Calculated properties

When a manganese dopant on an antimony site (3-fold site) in monoclinic Sb2AsS2 (C2/m, No. 12) (1 in 12) is calculated with DFT (LDA), the total magnetic moment per cell is 4 Bohr magnetons and the largest on-site spin moment is 3.975 Bohr magnetons.
When tetragonal NiMnSrGe2 (I-4m2, No. 119) is calculated with hybrid DFT (HSE06), the calculated band-gap energy is 0.0 eV.
We ran DFT-PBEsol on a neutral strontium vacancy defect in hexagonal CuCoSr2P2 (P-6m2, No. 187) (24-atom cell) and found that its average DOS within approximately ±0.4 eV of the Fermi level is 0.655 states/eV per atom, its spin polarization around the Fermi energy is -18.01 % and its largest on-site spin moment is 0.943 Bohr magnetons.
When AlB3PSb2As (Pm) is calculated with DFT (r2SCAN), the average DOS within approximately ±0.4 eV of the Fermi level is 0.050 states/eV per atom.
We ran v2-sregTM on neutral boron in an interstitial position in hexagonal Pt3Ti2Hf3 (P6_3/mcm, No. 193) (32-atom cell) and found that its average DOS within approximately ±0.4 eV of the Fermi level is 0.912 states/eV per atom.
We ran optB88-vdW on a neutral germanium vacancy defect (site 4 of 4) in monoclinic ordered Ge0.8Si0.2 (C2/m, No. 12) (30-atom cell, Si-rich) and found that its E_form is 2.2 eV.
We ran DFT (r2SCAN) on the (010) monoclinic Ni2CoNaO6 surface (C2/m, No. 12) (12.5 Å film) and found that its largest on-site spin moment is 0.814 Bohr magnetons.
We ran hybrid DFT (HSE06) on tetragonal CuCo8 (I4/mmm, No. 139) and found that its average DOS within approximately ±0.2 eV of the Fermi level is 0.353 states/eV per atom, its spin polarization around the Fermi energy is -43.63 % and its largest on-site spin moment is 2.005 Bohr magnetons.
When a neutral germanium-on-silicon antisite in tetragonal ordered LaNiGe0.5Si0.5 (P4mm, No. 99) (24-atom cell) is calculated with hybrid DFT (HSE06), the average DOS within approximately ±0.4 eV of the Fermi level is 0.523 states/eV per atom.
When the (11-20) surface of RhPd (P3m1) (5.4 Å film) is calculated with r2SCAN+SOC, the work function Φ is 4.9 eV.
When Mn substituting for Ti (site 2 of 2) in Ti2AgAl3 (P3m1) (1 in 8) is calculated with DFT (r2SCAN), the average DOS within approximately ±0.4 eV of the Fermi level is 0.612 states/eV per atom, the spin polarization around the Fermi energy is 4.29 %, the total magnetic moment per cell is 3.563 Bohr magnetons and the largest on-site spin moment is 3.760 Bohr magnetons.
We ran GFN1-xTB (tight binding) on SnGe7 (Imm2) and found that its average DOS within approximately ±0.4 eV of the Fermi level is 0.103 states/eV per atom.
When a two-dimensional crystal of monoclinic ordered In0.25Ga0.75Se (P2/m, No. 10) (1 layer) is calculated with r2SCAN+D3(BJ) (remark: doubtful), the ionisation energy is 6.2 eV.
When a ruthenium dopant on an iron site (site 1 of 3) in orthorhombic Ga3Fe5 (Cmmm, No. 65) (20% Ru) is calculated with PBEsol+DMFT, the maximum PM-phase persistent d-shell moment is 2.059 Bohr magnetons and the highest instantaneous on-site magnetic moment of the d electrons is 2.448 Bohr magnetons.
When the (110) surface of Hf4C3N (P4/mmm) (9.2 Å film) is calculated with hybrid DFT (HSE06) (remark: doubtful: it includes the strain energy of another functional's geometry), the surface energy σ is 1.8 J m-2.
When Al substituting for B in La2RhNiB2N2 (P-4m2) (25% Al) is calculated with PBEsol+DMFT, the maximum PM-phase persistent d-shell moment is 0.029 Bohr magnetons and the highest instantaneous on-site magnetic moment of the d electrons is 1.199 Bohr magnetons.
When a neutral niobium vacancy defect (next to 6 Se) in orthorhombic MoNbSSe3 (Pmm2, No. 25) (24-atom cell) is calculated with r2SCAN+D3(BJ) (remark: doubtful: the cell, or its vacuum, may be too small for this result), the mean outward displacement of first-shell atoms from the defect site is 0.063 angstrom and the largest atomic shift in the host crystal is 0.603 angstrom.
Measurements on TeO2 (P41212) find a band gap of 3.58 eV (powder, 295 K, diffuse reflectance). When α-tellurium(IV) oxide is calculated with TASK, the calculated maximum bandgap in the neighbourhood of the Fermi energy is 4.093 eV and the calculated occupied-unoccupied gap is 4.093 eV.
When tetragonal Al5AgCo4 (P4/mmm, No. 123) is calculated with DFT-PBEsol, the E_f is -0.5 eV per atom.
We ran DFT-PBEsol on hexagonal In3PtPd2U3 (P-6, No. 174) and found that its average DOS within approximately ±0.4 eV of the Fermi level is 2.166 states/eV per atom, its spin polarization around the Fermi energy is 72.65 %, its largest on-site spin moment is 1.984 Bohr magnetons and its mixing energy relative to UPdIn and UPtIn in the P-62m structure is -15.11 meV atom⁻¹.
When a lutetium dopant on a hafnium site (site 2 of 4) in trigonal ordered HfS0.75SeTe0.25 (P3m1, No. 156) (1 in 12) is calculated with optB88-vdW, the average DOS within approximately ±0.4 eV of the Fermi level is 0.159 states/eV per atom.
We ran r2SCAN-L on a neutral Pa vacancy in Pa3P4 (I-43d) (28-atom cell, Pa-rich) (remark: doubtful: it includes the strain energy of another functional's geometry) and found that its E_form is 3.7 eV.
We ran DFT-PBEsol on the (100) surface of TiPd7 (I4/mmm) (5.8 Å film) and found that its surface energy σ is 2.1 J m-2.
We ran PET-OMat-S (machine-learned potential) on hexagonal Cr3Nb2Si (P6_3/mmc, No. 194) and found that its polycrystalline shear modulus in the Voigt-Reuss-Hill approximation is 104.3 GPa, its Hill Young's modulus E_H is 270.1 GPa, its C11 is 358.2 GPa, its C12 is 147.2 GPa, its C13 is 144.1 GPa and its C33 is 389.3 GPa.